First-principles data

When TiSi2C3 (space group P3m1) (under uniaxial strain of -1% in the [0001] direction) is calculated with evGW0@r2SCAN, the calculated VBM–CBM gap is 1.81 eV.

Measurements on Si0.5Ge0.5 (alloy, amorphous) find an optical gap of 1.43 eV (film, hydrogenated a-Si,Ge:H, about 50 at.% Ge, magnetron sputtered, Tauc plot). We ran PBEsol on SiGe (space group P3m1) (at 3 GPa) and found that its calculated VBM–CBM gap is 0.34 eV.

Experimentally, GaSe (hexagonal, P63/mmc) at ambient pressure has a band gap of 2.04 eV. We ran DSH on 2H beta-GaSe (pressurized to 1 GPa) and found that its calculated VBM–CBM gap is 1.98 eV.

When Ga5P3AsSb (space group R3m) is calculated with r2SCAN0, the calculated VBM–CBM gap is 1.50 eV.

We ran HSEsol on In2AlAs3 (space group P63mc) and found that its calculated VBM–CBM gap is 0.90 eV.

We ran HSEsol+SOC on CoPSe (space group P213) and found that its calculated VBM–CBM gap is 1.66 eV.

Measurements on Sb2S2Se (alloy, Pnma) find a band gap of 1.42 eV (film, optical transmission). When Sb2S2Se (space group R-3m) (pressurized to 2 GPa) is calculated with r2SCANh, the calculated VBM–CBM gap is 0.87 eV.

We ran LDA on ScRhCuSi (space group F-43m) and found that its calculated VBM–CBM gap is 0.00 eV.